[GGA-PBE] TiO2 in P6_222: volume per atom = 20.2 Å³/atom [experiment: TiO2 (P42/mnm): volume = 10.41 Å³/atom (diffraction)]
[LDA] Mg2CuGeO4 in Cm, -0.75% uniaxial strain along [001]: electronic density of states near the Fermi level (within about 0.2 eV) = 0.316 states/eV per atom